We ran DFT-r2SCAN on Ba2Rh3In [R-3m] and found that its heat of formation is -0.34 eV atom⁻¹.
We ran DFT-r2SCAN on Ba3Pd2Au2 [Immm] and found that its heat of formation is -0.67 eV atom⁻¹.
When LiCl [Fm-3m] is calculated with HSE06+D3, the heat of formation is -2.09 eV atom⁻¹. In experiments on LiCl (Fm-3m), the formation enthalpy is -408.5 kJ/mol (compiled standard enthalpy).
We ran DFT-r2SCAN on La3Cu4Zn4 [Immm] and found that its heat of formation is -0.25 eV atom⁻¹.
We ran DFT-r2SCAN on LaYAl2O6 [P21/c] and found that its heat of formation is -3.61 eV atom⁻¹.
We ran DFT-r2SCAN on Lu2OCl4 [P42/nnm] and found that its heat of formation is -2.75 eV atom⁻¹.
We ran DFT-PBE on Li3CaH5 [Cmcm] and found that its heat of formation is -0.42 eV atom⁻¹.
We ran DFT-r2SCAN on NaMg2Hf2C [P-3m1] and found that its heat of formation is -0.34 eV atom⁻¹.
We ran DFT-r2SCAN on FeB-type LaCu and found that its heat of formation is -0.17 eV atom⁻¹.
When Ce2MoN3 [Immm] is calculated with r2SCAN+rVV10, the heat of formation is -1.43 eV atom⁻¹.
We ran DFT-PBE on CsLaRu4As4 [P4/mmm] and found that its heat of formation is -0.58 eV atom⁻¹.
We ran DFT-r2SCAN on ScIr6P4 [P-6] and found that its heat of formation is -0.67 eV atom⁻¹.